{"compound": "hexagonal KIrS2", "space_group": "P63/mmc", "method": "hybrid DFT (HSE06)", "calculated band gap [eV]": 2.26}
{"compound": "hexagonal W3Co2Al3", "space_group": "P-62m", "system": "+2.4% (11-20) biaxial strain", "method": "r2SCAN+SOC", "calculated band gap [eV]": 0.00}
{"compound": "rhombohedral double perovskite Ba2BiTaO6", "system": "applied [1-100]–[0001] shear of +3.6%", "method": "DFT (r2SCAN)", "calculated band gap [eV]": 2.88, "lab value": "Ba2BiTaO6 (R-3): band gap 3.2 eV (film, 40 nm, optical absorption)"}
{"compound": "rhombohedral yttria", "space_group": "R-3c", "method": "HSE06@PBE", "calculated band gap [eV]": 6.12, "lab value": "Y2O3 (cubic, Ia-3): band gap 5.6 eV"}
{"compound": "Ca2ScAgS4", "space_group": "P2/m", "system": "+1.2% uniaxial strain along [100]", "method": "hybrid DFT (HSE06)", "calculated band gap [eV]": 1.59}
{"compound": "monoclinic B4NP2Sb", "space_group": "Pm", "method": "hybrid DFT (HSE06)", "calculated band gap [eV]": 0.00}
{"compound": "trigonal Mg2CdZnO4", "space_group": "P3m1", "system": "+1.2% (0001) biaxial strain", "method": "GW (G0W0@r2SCAN)", "calculated band gap [eV]": 2.33}
{"compound": "monoclinic In2Ga2SSe3", "space_group": "Pm", "system": "-1.2% (001) biaxial strain", "method": "HSE06+D3", "calculated band gap [eV]": 1.84}
{"compound": "orthorhombic Sc10Sb3As5Te2", "space_group": "Amm2", "method": "DFT-PBEsol", "calculated band gap [eV]": 0.00}
{"compound": "Ni7Pd2", "space_group": "P-62m", "method": "hybrid DFT (HSE06)", "remark": "doubtful: the cell isn't fully relaxed", "calculated band gap [eV]": 0.00}
{"compound": "CuGaO2", "space_group": "Pna21", "system": "-1.6% biaxial strain in the (010) plane", "method": "hybrid DFT (HSE06)", "calculated band gap [eV]": 1.03, "lab value": "unstrained CuGaO2 (Pna21): band gap 1.47 eV (powder, diffuse reflectance absorption edge)"}
{"compound": "monoclinic VNiSi3", "space_group": "P2/m", "system": "keeping the HfNiSi3 lattice", "method": "hybrid DFT (HSE06)", "calculated band gap [eV]": 0.00}
{"compound": "cubic ReSTe", "space_group": "F-43m", "system": "-3% axial strain in the [110] direction", "method": "SCAN0", "remark": "doubtful: the step to a band edge, which was taken from another method's bands, may not hold here", "calculated band gap [eV]": 0.96}
{"compound": "monoclinic C4HN5", "space_group": "P21/c", "method": "DFT (LDA)", "calculated band gap [eV]": 3.90}
{"compound": "cubic Ti2MoRh", "space_group": "Pm-3m", "method": "rSCAN", "calculated band gap [eV]": 0.00}
{"compound": "tetragonal Ca3Ga2O6", "space_group": "I4/mmm", "method": "evGW0@r2SCAN", "remark": "doubtful: the differences between the cells may be largely numerical noise or rounding", "calculated band gap [eV]": 3.65}
{"compound": "α-bismuth(III) oxide", "method": "evGW0@r2SCAN", "calculated band gap [eV]": 3.23, "lab value": "band gap 2.8 eV (α, monoclinic)"}
{"compound": "CoFe", "space_group": "Pnma", "method": "hybrid DFT (HSE06)", "calculated band gap [eV]": 0.00, "lab value": "CoFe (phase not stated): band gap 0 eV (metallic, no gap)"}
{"compound": "tetragonal Hf4CoP", "space_group": "P4/mcc", "system": "keeping the Nb4CoP lattice", "method": "LAK", "calculated band gap [eV]": 0.00}
{"compound": "NbS2", "space_group": "R-3m", "system": "-3% uniaxial strain along [11-20], other dimensions held", "method": "r2SCAN+rVV10", "calculated band gap [eV]": 0.00, "lab value": "unstrained NbS2 (2H, P63/mmc): band gap 0 eV (a metal, no gap)"}
{"compound": "hexagonal BaLiBi", "space_group": "P63/mmc", "method": "M06-2X", "calculated band gap [eV]": 3.08}
{"compound": "monoclinic SrBi2O4", "space_group": "C2/m", "method": "r2SCAN+D3(BJ)", "calculated band gap [eV]": 3.04}
{"compound": "trigonal NbSn4S6Se4", "space_group": "P3m1", "system": "applied [11-20]–[1-100] shear of +1.2%", "method": "rVV10", "calculated band gap [eV]": 0.00}
{"compound": "hexagonal Mg3Y3PtCu2", "space_group": "P-62m", "system": "8 GPa", "method": "WC", "calculated band gap [eV]": 0.00}